Computed values

HSE gives AlAgTe2 (space group P3m1) a calculated band gap of 0.54 eV. Measurements on AlAgTe2 (chalcopyrite, I-42d) find a band gap of 2.2 eV.
GGA-PBEsol predicts that Ba4N2FI (space group R-3m) (using the Ba4N2FBr cell parameters) (remark: without LO-TO splitting) has a highest zone-center phonon frequency of 419 cm⁻¹.
Stillinger-Weber (force field) gives Hg6S2SeTe3 (space group P3m1) a shear modulus (Hill average) of 16.22 GPa, a Young's modulus (Hill average) of 43.86 GPa, an elastic constant C11 of 70.81 GPa, an elastic constant C12 of 38.36 GPa, an elastic constant C13 of 36.75 GPa and an elastic constant C33 of 79.06 GPa.
OFR2 predicts that Pt2SnSe6 (space group P-3m1) ((0001) biaxial strain, ε = +1.5%) has a density of states within about 0.2 eV of the Fermi level of 0.123 states/eV per atom.
DD-r2SCANH predicts that MnCs2F2Cl4 (space group I4/mmm) has a calculated band gap of 3.43 eV.
r²SCAN predicts that Rh2ZnIn (space group P4/mmm) (+2% biaxial strain in the (110) plane, other dimensions held) has a calculated band gap of 0.00 eV.
MS-B86bl gives Y2SiSe (space group P4/mmm) a volume of 24.7 Å³ per atom.
HSE gives HfBa2S2Se2 (space group I4/mmm) a lattice constant a of 4.960 Å, a lattice constant c of 16.41 Å, a density of 5.556 g/cm³, a mean distance to the nearest neighbour of 2.756 Å, a shortest distance from S to its first shell of neighbours of 2.480 Å and a longest distance from S to its first shell of neighbours of 2.480 Å.
HSE gives LaCaCsBr6 (space group P312) (remark: doubtful: it includes the strain energy of another functional's geometry) a formation energy of -2.25 eV per atom.
HSE predicts that NaAsS2 (space group Pm) (using the NaSbS2 cell parameters) has a calculated band gap of 0.96 eV. Experimentally, unstrained NaAsS2 (P21/c) has a band gap of 2.23 eV.
r²SCAN predicts that Cu2GeS3 (space group Cmc21) has a mean electron effective mass of 0.15 electron masses.
PET-OMAD-S (machine-learned potential) predicts that ZrTe (space group P4/nmm) (remark: doubtful: it relaxed to a cell whose proportions differ from the given one's by over 8%) has a shear modulus (Hill average) of 29.78 GPa, a Young's modulus (Hill average) of 70.09 GPa, an elastic constant C11 of 138.1 GPa, an elastic constant C12 of 71.65 GPa, an elastic constant C13 of 4.07 GPa and an elastic constant C33 of 24.61 GPa.
GGA-PBEsol predicts that B19 IrW has an electron-phonon coupling constant λ of 0.423 and an electrons' mean free path at 300 K of 8.463 nm.
r²SCAN gives SnBa2O4 (space group Pbam) a mean electronic relative permittivity of 4.034 and a long-wavelength refractive index (mean over directions) of 2.009.
GGA-PBEsol predicts that K3BiTe4 (space group I-43m) has a lowest optical phonon at the zone centre (negative if imaginary) of 21.91 cm⁻¹.
HISS predicts that ZrAu (space group P4/nmm) has a density of states within about 0.2 eV of the Fermi level of 0.410 states/eV per atom and a mean Fermi velocity of 5.500 10⁵ m/s.